Computed values

Formula & Symmetry & Case & Method & Remark & Result & experimental value \\
\hline
Hf2IrNi3Si4 & P-4m2 & - & r²SCAN+rVV10 & - & density of states within about 0.4 eV of the Fermi level 0.304 states/eV per atom & - \\
LaAuS2 & Pbcm & Y substituting for La, 1 in 8 & r²SCAN+D3(BJ)-ATM+SOC & - & substitution energy 0.60 eV & - \\
ordered In0.4Al0.6P & Cm & neutral vacant Al site (site 1 of 3), supercell of 30 atoms & r²SCAN & - & mean outward shift of the defect site's first shell of neighbours -0.636 Å; largest shift of a host atom 2.212 Å & - \\
ordered Nb2Se0.5S0.5 & Imma & - & GFN1-xTB (tight binding) & doubtful: it relaxed to a cell whose proportions differ from the given one's by over 8% & volume 17.2 Å³/atom & - \\
Sn6SiO8 & I-4m2 & Li substituting for Sn, substitution level 1/12 & PBEsol & doubtful & net spin moment of the cell 0.336 μB; largest spin moment on one atom 0.024 μB & - \\
cubic CuCr2O4 & - & neutral Cu on the Cr site, supercell of 28 atoms & r²SCAN+rVV10 & doubtful & density of states within about 0.4 eV of the Fermi level 0.461 states/eV per atom; spin polarisation near the Fermi level 99.17 %; net spin moment of the cell 15 μB; largest spin moment on one atom 2.438 μB & - \\
NbGe2 & P6422 & Ti substituting for Nb, 1 in 9 & PBEsol & - & density of states within about 0.4 eV of the Fermi level 0.352 states/eV per atom & - \\
ordered W0.625Mo0.375 & Pmm2 & neutral vacant Mo site (next to 2 Mo and 6 W), supercell of 32 atoms & r²SCAN & - & density of states within about 0.4 eV of the Fermi level 0.495 states/eV per atom & - \\
Pd2NiAu & R-3m & - & PBEsol+SOC & - & net magnetic moment 0.31 μB/atom & - \\
15R-ZnS & R3m & Ag substituting for Zn (site 4 of 5), substitution level 1/15 & vdW-DF2 & doubtful: it includes the strain energy of another functional's geometry & substitution energy 2.50 eV & - \\
Sr2AuZn4Al3 & P-4m2 & neutral vacant Sr site, supercell of 40 atoms & r²SCAN & - & mean outward shift of the defect site's first shell of neighbours -0.030 Å; largest shift of a host atom 0.427 Å & - \\
Mn4RhCo3 & I4/mmm & neutral Co-on-Rh antisite, 32-atom cell & r²SCAN+rVV10 & - & density of states within about 0.4 eV of the Fermi level 0.757 states/eV per atom; spin polarisation near the Fermi level 60.80 %; net spin moment of the cell 65.11 μB; largest spin moment on one atom 3.228 μB & - \\
CoCuSn2 & P-6m2 & (11-20) face, d_slab = 10.0 Å & HSE12s & - & calculated band gap 0.00 eV & - \\
CeNi2P2 & I4/mmm & - & HSE06 & - & calculated band gap 0.00 eV & - \\
TiPt4Se10 & P-3m1 & Bi substituting for Pt (site 1 of 2), 1 in 12 & rVV10 & - & density of states within about 0.4 eV of the Fermi level 0.348 states/eV per atom & - \\
Ba3Au & Cmcm & (110) face, d_slab = 4.2 Å & r²SCAN+rVV10 & - & work function 2.38 eV & - \\
Zn3S2Te & P6_3mc & - & PBEsol & - & lowest optical phonon at the zone centre (negative if imaginary) 28.91 cm⁻¹ & - \\
MoSi & P4/nmm & neutral H interstitial, in the molybdenum-rich limit, using a cell of 32 atoms & r²SCAN-L & doubtful: it includes the strain energy of another functional's geometry & formation energy 0.43 eV & - \\
ZrRh8Sb2 & Immm & - & PET-OMAD-S (machine-learned potential) & - & shear modulus (Hill average) 65.54 GPa; Young's modulus (Hill average) 176.3 GPa; Poisson's ratio (Hill average) 0.345; longitudinal speed of sound in a polycrystal 5.005 km/s; transverse speed of sound in a polycrystal 2.436 km/s; elastic Debye temperature 324.5 K & - \\
VH4O2I2 & C2/m & - & PBEsol+SOC & - & largest spin moment on one atom 2.598 μB; largest orbital moment on one atom, in size 0.019 μB & - \\
Mo2VSe6 & Cm & neutral vacant Se site (site 5 of 6), supercell of 27 atoms & r²SCAN+rVV10 & - & density of states within about 0.4 eV of the Fermi level 0.271 states/eV per atom; spin polarisation near the Fermi level -9.33 %; net spin moment of the cell 0.899 μB; largest spin moment on one atom 0.547 μB & - \\
In4Sn4Bi3Sb & P3m1 & - & PBEsol & - & volume 29.1 Å³/atom & - \\
Ca3WO6 & R-3 & Br substituting for O (site 2 of 2), 1 in 24 & HSE06 & - & calculated widest gap near the Fermi level 3.469 eV; calculated gap between filled and empty levels 1.333 eV; net spin moment of the cell 1 μB; largest spin moment on one atom 0.480 μB & undoped Ca3WO6 (P21/c): band gap 3.6 eV (powder, diffuse reflectance) \\
ScWF6 & Fm-3m & neutral H interstitial, 32-atom cell, μi = μi(pure element) & PBEsol & - & formation energy 2.03 eV & - \\